Computed values

tin niobium oxide (SnNb2O6) (space group C2/c, monoclinic) by r2SCAN+D4 => volume 12.9 Å³ per atom [measured: volume = 12.87 Å³/atom (diffraction)]
A15 Cr3Ir by OFR2 => volume 12.5 Å³ per atom [measured: volume = 12.71 Å³/atom (diffraction)]
L12 FePd3 (space group Pm-3m) by RPBE => volume 15.1 Å³ per atom
BaO8SeV2 (space group Pnma, orthorhombic) by RPBE (remark: it relaxed far from the starting structure) => volume 17.9 Å³ per atom [measured: volume = 14.02 Å³/atom (296 K, diffraction)]